Computed values

Q: What does PBEsol give for Ga2In3P3Sb2 in R3m?
A: The formation enthalpy is -0.10 eV per atom.

Task: estimate the HSE06 result for MoW2C2Si in Cm (remark: doubtful: it includes the strain energy of another functional's geometry).
Answer: formation enthalpy 0.14 eV per atom

Q: What does LDA give for NbV3Se10 in P1 (remark: doubtful: it includes the strain energy of another functional's geometry)?
A: The formation enthalpy is -0.49 eV per atom.

Task: estimate the r²SCAN+D4 result for Al4Ga3Ba in P4/mmm.
Answer: formation enthalpy -0.25 eV per atom

Task: estimate the TPSS result for Mg2AsP7 in P1.
Answer: formation enthalpy -0.35 eV per atom

Q: What does PBEsol give for La2P in I4_1/amd?
A: The formation enthalpy is -0.93 eV per atom.

Task: estimate the rSCAN result for In2B2AsP3 in P3m1 (remark: doubtful: it includes the strain energy of another functional's geometry).
Answer: formation enthalpy 0.05 eV per atom

Q: What does LDA give for Mg3SrS4 in P4/mmm (remark: doubtful: it includes the strain energy of another functional's geometry)?
A: The formation enthalpy is -1.65 eV per atom.

Task: estimate the rSCAN result for AgTeF6 in Fm-3m (remark: doubtful: it includes the strain energy of another functional's geometry).
Answer: formation enthalpy -1.91 eV per atom

Task: estimate the r²SCAN result for La2S2HF in P-6m2.
Answer: formation enthalpy -2.65 eV per atom

Task: estimate the r²SCAN result for RbBrF2 in P6_3/mmc.
Answer: formation enthalpy -1.92 eV per atom

Task: estimate the BLYP+D3(BJ) result for Li4K4SeSTe2 in I4mm.
Answer: formation enthalpy -1.47 eV per atom

Task: estimate the PET-MAD-S 1.6 (machine-learned potential) result for AgKPo in P4/nmm.
Answer: formation enthalpy -0.63 eV per atom

Q: What does r²SCAN+rVV10 give for Ni2PbO4 in Fd-3m?
A: The formation enthalpy is -1.15 eV per atom.

Q: What does LDA give for Ni2Nb in Cmcm (remark: doubtful: it includes the strain energy of another functional's geometry)?
A: The formation enthalpy is -0.25 eV per atom.

Task: estimate the SevenNet-l3i5 (machine-learned potential) result for AlZn4Cu2Si in P-6m2.
Answer: formation enthalpy 0.01 eV per atom

Q: What does BLYP give for Cu2AuIr in R3m?
A: The formation enthalpy is 0.14 eV per atom.

In experiments on SnSe2 (P-3m1), the formation enthalpy is -125 kJ/mol (298 K).
Q: What does PBEsol+D3(BJ) give for SnSe2 in P6_3/mmc?
A: The formation enthalpy is -0.20 eV per atom.

Task: estimate the HSE06 result for In2Ca3As4 in C2/m.
Answer: formation enthalpy -0.91 eV per atom

Q: What does r²SCAN give for Ru2LaAlGe2 in P4mm?
A: The formation enthalpy is -0.50 eV per atom.

As measured, NiAl (Pm-3m) has a formation enthalpy of -120 kJ/mol (thermochemical measurement).
Task: estimate the WC result for NiAl in P3m1.
Answer: formation enthalpy -0.27 eV per atom

When TiO2 (P42/mnm) is measured, the formation enthalpy is -945 kJ/mol (rutile, 298.15 K).
Q: What does r²SCAN give for rutile TiO2?
A: The formation enthalpy is -3.36 eV per atom.

Task: estimate the LDA result for Ga2Ru3Mn in P-3m1.
Answer: formation enthalpy -0.20 eV per atom

Task: estimate the LDA result for cubic BAs in F-43m.
Answer: formation enthalpy -0.03 eV per atom

Task: estimate the PBEsol result for Sr2RuCuSi2 in P-4m2.
Answer: formation enthalpy -0.42 eV per atom

Task: estimate the PBEsol result for Ti2Hf2CN3 in P3m1.
Answer: formation enthalpy -1.52 eV per atom

Task: estimate the MACE-MPA-0 (machine-learned potential) result for Rb3CsO4 in C2.
Answer: formation enthalpy -1.11 eV per atom

Q: What does HSE06 give for Au3BiSe4 in C2/m?
A: The formation enthalpy is -0.08 eV per atom.

Task: estimate the vdW-DF3-opt2 result for TiZrHf2N4 in P3m1.
Answer: formation enthalpy -1.90 eV per atom

Q: What does LDA give for Na2YAgI6 in R3?
A: The formation enthalpy is -1.42 eV per atom.

Q: What does PET-MAD-S 1.6 (machine-learned potential) give for Cd2SnSSe2 in P3m1?
A: The formation enthalpy is -0.59 eV per atom.

Task: estimate the r²SCAN result for Zr4AuAlN2 in P-6m2.
Answer: formation enthalpy -1.21 eV per atom